Crystal; Space group; Case; Method; Remark; Result; lab value
Al2NP; P3m1, trigonal; -; BLYP; -; bulk modulus 97 GPa; -
TaAl; -; (110) film, about 12 Å thick ({100} on the underlying cubic axes); DFT (PBE); -; density of states within about 0.2 eV of the Fermi level 0.547 states/eV per atom; -
ordered PbS0.5Se0.5; Pmn21, orthorhombic; (100) face, 6.4 Å thick film; PET-OMAD-S (machine-learned potential); doubtful; surface energy 0.55 J/m2; -
PdNiGeSi; P21, monoclinic; -; DFT (r2SCAN); -; "lattice constant a 4.563 Å; lattice constant b 4.379 Å; lattice constant c 5.689 Å; density 7.773 g/cm³; mean distance to the nearest neighbour 2.375 Å; β of the conventional cell 92.54 °"; -
Cu2TlSe2; I4/mmm, tetragonal; -; PET-MAD-S 1.6 (machine-learned potential); -; volume 21.2 Å³/atom; -
ordered W0.5Mo0.5S2; -; In_Mo center in a sheet, 25% In-doped, at an in-plane biaxial strain of +1%; DFT (PBE); doubtful; net spin moment of the cell 0.948 μB; -
BaSrAg4O4; I-4m2, tetragonal; -; DFT (PBE); doubtful: it includes the strain energy of another functional's geometry; formation energy -1.11 eV/atom; -
Ti4GaC2Bi; P-6m2, hexagonal; neutral Ga_C center, vs. pure elements, 32 atoms/cell; MACE-MPA-0 (machine-learned potential); -; formation energy 3.37 eV; -
Sn4S5Se3; P3m1; -; PBE+D3(BJ); -; mean electron effective mass 0.61 m_e; -
ordered In0.25Ga0.75Se; P3m1, trigonal; Sn_In center (site 2 of 2), site fraction 1/6; DFT-LDA; doubtful: it includes the strain energy of another functional's geometry; substitution energy 1.26 eV; -
BaSrZrTiO6; F-43m, cubic; -; DFT (PBEsol); doubtful: the cell and its end members may not have kept one structure; energy of mixing from BaSrTi2O6 and BaSrZr2O6 in the Fm-3m structure -1.804 meV/atom; -
ZrSiC2; P3m1, trigonal; (11-20) face, 6.6 Å thick film; DFT-LDA; -; ionization energy 4.14 eV; -
Mg6O5S; P2/m, monoclinic; neutral Vac_O center (site 2 of 3), supercell size: 24 atoms; DFT (PBEsol); -; "calculated widest gap near the Fermi level 2.292 eV; calculated gap between filled and empty levels 2.292 eV"; -
gallium selenide; -; nanosheet; DFT (r2SCAN); -; ionization energy 6.04 eV; -
TaNbS8; P422; -; DFT (PBEsol); doubtful; density of states within about 0.4 eV of the Fermi level 0.236 states/eV per atom; -
ordered NbAs0.5P0.5; Imm2, orthorhombic; (010) face, 5.1 Å thick film; DFT-LDA; doubtful: it includes the strain energy of another functional's geometry; surface energy 2.92 J/m2; -
NbMoS2Se2; P-6m2, hexagonal; neutral Mo_Nb center, supercell size: 24 atoms; optB88-vdW; -; density of states within about 0.4 eV of the Fermi level 0.452 states/eV per atom; -
ε-FeSi-type nickel monosilicide; -; (001) face, 6.7 Å thick film; DFT (r2SCAN); -; work function 4.68 eV; NiSi (Pnma): work function = 4.84 eV
C49 zirconium disilicide; -; (001) face, 7.3 Å thick film; DFT (PBEsol); -; work function 4.33 eV; ZrSi2 (Cmcm): work function = 3.95 eV
phenacite-type germanium nitride; -; (0001) face, 7.7 Å thick film; HSE06@PBE; -; calculated band gap 2.05 eV; -
CdI2-type platinum dioxide; -; Cl_O center, site fraction 1/18; PBE+D3(BJ); doubtful; "net spin moment of the cell 0.406 μB; largest spin moment on one atom 0.071 μB"; -
anti-Ruddlesden-Popper Ca4Sb2O; -; -; DFT (PBE); -; volume 26.0 Å³/atom; volume = 25.53 Å³/atom (diffraction)
SnGeSi8C10; P1; -; PET-MAD-S 1.6 (machine-learned potential); -; "shear modulus (Hill average) 164.4 GPa; Young's modulus (Hill average) 385.6 GPa; highest zone-centre vibration of the computed cell 854.5 cm⁻¹; energy of mixing from SnSi4C5 and GeSi4C5 in the Cm structure 5.437 meV/atom"; -
Sb2Se3; Pnma; neutral Se vacancy (3-fold site), 40-atom cell, Se-rich; PBE+D3; doubtful: it includes the strain energy of another functional's geometry; formation energy 1.46 eV; -
wurtzite MgTe; P63mc; (10-10) surface, 16.0 Å film; HSE06@PBE; -; calculated band gap 3.16 eV; bulk MgTe (β, wurtzite, P63mc): band gap = 3.49 eV (direct)
MoP; P63/mmc; -; SevenNet-0 (machine-learned potential); -; formation energy -0.67 eV/atom; -
Ta2WMoP4; Amm2; neutral P vacancy (next to 1 Mo, 4 Ta and 1 W), 24-atom cell; DFT (r2SCAN); -; density of states within about 0.4 eV of the Fermi level 0.429 states/eV per atom; -
ordered NbW0.5Mo0.5; P2/m, monoclinic; Sc_Nb center, Sc doping level: 6.25%; DFT (PBE); -; density of states within about 0.4 eV of the Fermi level 0.766 states/eV per atom; -
ordered PtGe0.5Si0.5; Pmc21, orthorhombic; (010) face, 18.2 Å thick film; DFT (PBE); -; "mean distance to the nearest neighbour 2.429 Å; distance between the film's outermost nuclei 16.80 Å; shortest distance between two atoms 2.342 Å"; -
HfSSe; C2/m, monoclinic; nanosheet, 2-layer-thick film; HSE06@PBE; -; ionization energy 6.24 eV; -
WSeTe; Cm; neutral Te vacancy (site 2 of 4), 24-atom cell, from the pure elements; PET-OMAD-S (machine-learned potential); doubtful: it includes the strain energy of another functional's geometry; formation energy 3.09 eV; -
MgSbSe3; -; nanosheet; DFT (PBE); -; ionization energy 6.01 eV; -